PBEsol+D3(BJ) predicts that zinc-blende indium mononitride has a volume of 15.6 Å³/atom. Measurements on InN (P63mc) find a volume of 15.39 Å³/atom (diffraction).

rev-vdW-DF2 gives Sn2S3Te (P3m1) (+3% uniaxial strain along [1-100]) a volume of 25.4 Å³/atom.

PBEsol gives L10 NbIr (uniaxial strain ∥ [001]: +2%) a volume of 15.6 Å³/atom. When unstrained NbIr (P4/mmm) is measured, the volume is 15.66 Å³/atom (diffraction).

PET-OMat-S (machine-learned potential) predicts that Ti4InAs3 (P63/mmc) (+2% biaxial strain in the (11-20) plane) has a volume of 18.9 Å³/atom.

rVV10 predicts that carbon diselenide (P-3m1) has a volume of 17.6 Å³/atom.

HSE06 gives SrNb₂O₅ (Cmmm) a volume of 12.3 Å³/atom.

HSE06 gives Y₂SnTe₄ (Cm) a volume of 35.1 Å³/atom.

r2SCAN+D3(BJ) gives C4H5NO4Se (P-1) (+2.4% uniaxial strain along [010]) a volume of 10.4 Å³/atom.

r2SCAN+rVV10 gives Be2Zn5S7 (R3m) (+3% biaxial strain in the (0001) plane) a volume of 18.7 Å³/atom.

PET-MAD-S 1.6 (machine-learned potential) predicts that RaPb2P2 (P-3m1) has a volume of 32.5 Å³/atom.

PBEsol predicts that D03 Fe₃Ge (uniaxial strain ∥ [111]: +0.5%) has a volume of 11.2 Å³/atom. When unstrained Fe3Ge (P63/mmc) is measured, the volume is 12.21 Å³/atom (diffraction).

PBEsol gives copper(I) gallium oxide (C2) (remark: doubtful: a label or description may not fit the structure that was computed) a volume of 11.6 Å³/atom. Experiment gives CuGaO2 (R-3m) a volume of 11.32 Å³/atom (diffraction).

CHGNet 0.3.0 (machine-learned potential) predicts that M-carbon (C) has a volume of 6.0 Å³/atom. As measured, C (Fd-3m) has a volume of 5.67 Å³/atom (323 K, diffraction).

HSE06 gives Mg2RuH6 (Fm-3m) (-1% uniaxial strain along [111]) a volume of 7.9 Å³/atom.

LDA predicts that LaCoIr (Imma) (at 20 GPa) has a volume of 15.1 Å³/atom.

PBEsol predicts that La₂Ir₄GaPb₃ (P-4m2) has a volume of 21.8 Å³/atom.

PBEsol predicts that LiNbCoAl (F-43m) (uniaxial strain ∥ [110]: -0.8%) has a volume of 12.8 Å³/atom.

SevenNet-l3i5 (machine-learned potential) predicts that Y2Se3 (R-3) has a volume of 30.3 Å³/atom.

PBEsol gives Sr₂ScBiSn₂O₉ (Cmmm) a volume of 13.4 Å³/atom.

PET-OMat-S (machine-learned potential) predicts that Ni₅In₂Sn (I4/mmm) has a volume of 14.3 Å³/atom.

rVV10 gives PtV₂S₆ (C2/m) (uniaxial strain ∥ [010]: +1%) a volume of 18.3 Å³/atom.

HSE06 gives AgFe₂SbTe₄ (I-42m) (remark: not the ground state) a volume of 33.5 Å³/atom.

r2SCAN gives Cr₂NiAu (P4/mmm) (uniaxial strain ∥ [110]: +2.4%) a volume of 14.2 Å³/atom.

LDA gives Ge₂SnSSe₂ (C2) (ordered C2 structure with 56% unlike-atom pairs) a volume of 22.1 Å³/atom.